Calculated properties

HSE06@PBE gives a (010)-oriented surface of Al₃As₂Sb [Imm2] (thickness t = 18.8 Å) (remark: doubtful: the step to a band edge, which was taken from another method's bands, may not hold here) a theoretical energy band gap of 1.2 eV. HSEsol predicts that a (112̄0)-oriented surface of B₂NP [R3m] (thickness t = 8.7 Å) has a theoretical energy band gap of 1.1 eV. DFT (PBEsol) predicts that a (010)-oriented surface of In₂GaAs₂Sb [Imm2] (thickness t = 13.1 Å) has a theoretical energy band gap of 0.4 eV. PBEsol+D3 predicts that an atomically thin sheet of ordered Sb₂Se₁.₅Te₁.₅ [Pm] (3L) has a theoretical energy band gap of 0.2 eV. Experiment gives bulk Sb2Se1.5Te1.5 (alloy) an optical gap of 0.09 eV (optical properties). HSE06@PBE predicts that ordered Mg₀.₇₅Zn₀.₂₅O [Pm3̄m] has a theoretical energy band gap of 4.0 eV. PBE0@PBE gives an atomically thin sheet of α-MoO₃ [Pnma] (1L nanosheet) a theoretical energy band gap of 4.1 eV. In experiments on bulk MoO3 (orthorhombic alpha-MoO3, Pnma), the band gap is 3.2 eV. DFT (PBE) gives a (001)-oriented surface of MgCuO₂ [I4₁/amd] (thickness t = 9.1 Å) a theoretical energy band gap of 0.0 eV. DFT (PBE) predicts that a (001)-oriented surface of ordered InP₀.₅As₀.₅ [P2₁3] (thickness t = 11.1 Å) has a theoretical energy band gap of 0.5 eV. DFT (r2SCAN) gives a (100)-oriented surface of NiAgCu₂ [I4̄m2] (thickness t = 3.7 Å) a theoretical energy band gap of 0.0 eV. PBE0@PBE gives the (110) surface of θ-Al2O3 [C2/m] (5.7 Å film) a theoretical energy band gap of 6.4 eV. As measured, bulk Al2O3 (θ, C2/m) has a band gap of 7.4 eV. WC gives ZrTa₂Ga₉ [C2/m] a theoretical energy band gap of 0.0 eV. HSE06@PBE predicts that beta-Ga₂O₃ [C2/m] has a theoretical energy band gap of 4.0 eV. In experiments on it, the band gap is 4.8 eV (approximate).